Al on a lattice site (AlSn) in α-tin (3.12% Al) was studied in HSE06 (remark: doubtful), where its density of states within about 0.4 eV of the Fermi level equals 0.125 states/eV per atom. CoCu2Al4 [Cm, monoclinic] was studied in r²SCAN, where its lowest optical phonon at the zone centre (negative if imaginary) equals 91.04 cm⁻¹. Ni2B2ClF9 [P1, triclinic] (middle pair) was studied in HSE06 (remark: not the ground state; doubtful: it includes the strain energy of another functional's geometry), where its interaction energy of the pair (negative for attraction) equals -0.214 eV. Pb replacing Mn (PbMn) in CuAu-I-type MnPd (1 in 16) was studied in PBEsol, where its density of states within about 0.4 eV of the Fermi level equals 0.498 states/eV per atom, its spin polarisation near the Fermi level equals 1.32 %, its net spin moment of the cell equals 3.764 μB and its largest spin moment on one atom equals 3.795 μB. AuAlTe2 [I-42d, tetragonal] was studied in HSE06, where its volume equals 30.0 Å³/atom. Within r²SCAN, a (110)-oriented full-Heusler Ba2AuSb surface (5.7 Å film) is found to have an electron affinity of 2.37 eV. titanium trisulfide [P21/m, monoclinic] was studied in HSE06, where its calculated widest gap near the Fermi level equals 1.131 eV and its calculated gap between filled and empty levels equals 1.131 eV. Experimentally, it has an optical gap of 1.0 eV (rounded literature value). A (001) film of Au4Cu2Zn3 (about 12 Å thick (on the ordered crystal's own axes)) was studied in r²SCAN, where its calculated band gap equals 0.00 eV.